Calculated properties

| crystal | space group | case | experiment | theory | result |
|---|---|---|---|---|---|
| IrCoNiSi6 | I4mm | (100) surface, 3.9 Å film | - | DFT-r2SCAN | work function 4.66 eV |
| 1T-NiTe2 | P-3m1 | - | volume 22.94 Å³/atom (diffraction) | PET-OMat-S (machine-learned potential) | mean atomic volume 22.8 A^3/atom |
| Al3P2As | P3m1 | neutral Cu interstitial, 24-atom cell | - | DFT-PBE | displacement d_max of the most displaced host atom 0.052 Å |
| Hf3ZrN4 | No. 139 | carbon-on-nitrogen substitution (C(N)) (next to 5 Hf and 1 Zr), 6.25% C-doped | - | DFT-PBE | lattice parameter a 4.555 Å; cell parameter along the c axis 9.129 Å; doped-site bond distance d_avg, averaged over the 6 nearest neighbours 2.259 Å; relative change in volume per atom 0.502 % |